Simulation summary

Measurements on C (Fd-3m) find an electron mass of 0.386 m_e (diamond, single crystal, conductivity, time-resolved cyclotron resonance). LDA predicts that cubic C (#227) has an effective mass of electrons of 0.40 m₀.
As measured, unstrained ZnTe (F-43m) has an electron mass of 0.13 m_e. PBEsol+D3(BJ) predicts that cubic ZnTe (-1% (110) biaxial strain) has an effective mass of electrons of 0.10 m₀.
PBEsol predicts that KAg3Cl4 (Pm-3m) has an effective mass of electrons of 0.28 m₀.
PBEsol gives w-BN (P63mc) (+0.8% biaxial strain in the (11-20) plane) an effective mass of electrons of 0.41 m₀.
PBE gives antifluorite Na2S (Fm-3m) an effective mass of electrons of 0.29 m₀.
LDA (VWN) gives w-AlN (+1.5% (0001) biaxial strain) an effective mass of electrons of 0.30 m₀.
PBEsol predicts that rhombohedral KYO2 (#166) has an effective mass of electrons of 0.68 m₀.
LDA predicts that Na5Li3Te4 (P-43m) has an effective mass of electrons of 0.22 m₀.
Measurements on unstrained Bi2O2Se (I4/mmm) find an electron mass of 0.13 m_e (in the basal plane, Shubnikov-de Haas oscillations). PBEsol predicts that tetragonal Bi2O2Se (#139) (+0.75% (001) biaxial strain) has an effective mass of electrons of 0.15 m₀.
As measured, unstrained CdF2 (Fm-3m) has an electron mass of 0.4 m_e. WC gives fluorite CdF2 (#225) (+2.4% (001) biaxial strain) an effective mass of electrons of 0.37 m₀.
PBEsol gives Li3AgCl4 (Pm-3m) an effective mass of electrons of 0.32 m₀.
r2SCAN+D4 predicts that tetragonal AlB2P2As (#119) (remark: doubtful) has an effective mass of electrons of 0.39 m₀.
PBE predicts that hexagonal Li3As (#194) has an effective mass of electrons of 0.29 m₀.
PBEsol+D3(BJ) gives cubic Li3Sb (#225) (under +3.6% shear between [001] and [110]) (remark: doubtful: differences from other cells or methods may come from unequal k-meshes, smearings or other settings) an effective mass of electrons of 0.37 m₀.
Experimentally, SiC (F-43m) has an electron mass of 0.31 m_e (zincblende). PBEsol predicts that 3C-SiC (F-43m) has an effective mass of electrons of 0.29 m₀.
PBE predicts that tetragonal SrCa2NSb (#123) (remark: doubtful: the gap is so narrow that the bands may be inverted) has an effective mass of electrons of 0.14 m₀.
PBE gives cubic KF (#225) an effective mass of electrons of 0.55 m₀.
LDA predicts that rhombohedral InAlN2 (#166) (under +2.25% shear between [1-100] and [0001]) has an effective mass of electrons of 0.32 m₀.
PBE predicts that CdPbF4 (P4/mmm) has an effective mass of electrons of 0.50 m₀.
LDA predicts that YScGaN3 (P3m1) (-1.5% biaxial strain in the (0001) plane) has an effective mass of electrons of 0.34 m₀.
PBE predicts that tetragonal SrCaW2O8 (#82) has an effective mass of electrons of 3.06 m₀.
As measured, SrO (Fm-3m) has an electron mass of 0.77 m_e (polaron, Hall mobility). PBE predicts that rock-salt SrO (Fm-3m) has an effective mass of electrons of 0.53 m₀.
PBE+D3(BJ) gives fluorite-type SrCl2 (#225) an effective mass of electrons of 0.38 m₀.
LDA (VWN) gives trigonal MgZnSSe (#156) (at 1.5 GPa) an effective mass of electrons of 0.17 m₀.
PBE predicts that cubic Li2S (-1.2% (111) biaxial strain) has an effective mass of electrons of 0.40 m₀.
PBEsol gives antiperovskite Ca3NSb (uniaxial strain ε = -1.6% along [001]) (remark: doubtful: the gap is so narrow that the bands may be inverted) an effective mass of electrons of 0.13 m₀.
WC gives GaAl2P2Sb (I-4m2) an effective mass of electrons of 0.35 m₀.
In experiments on InP (F-43m), the electron mass is 0.078 m_e (Γ valley). PBEsol predicts that cubic InP (#216) has an effective mass of electrons of 0.05 m₀.
PBEsol predicts that tetragonal AlBP2 (#115) (fixed GaBP2 cell) has an effective mass of electrons of 0.41 m₀.
PBEsol predicts that TiSi3C4 (P-4m2) (-2% biaxial strain in the (001) plane) (remark: doubtful) has an effective mass of electrons of 0.72 m₀.
Measurements on unstrained AlAs (F-43m) find an electron mass of 0.35 m_e (density-of-states, approximate). PBE+D4 predicts that zinc-blende AlAs (F-43m) (-2.4% biaxial strain in the (110) plane) (remark: doubtful: the result may have an error that comes from the set-up or the analysis) has an effective mass of electrons of 0.33 m₀.
r2SCAN gives tetragonal GaAl2N3 (#139) (-1.5% (100) biaxial strain) an effective mass of electrons of 0.50 m₀.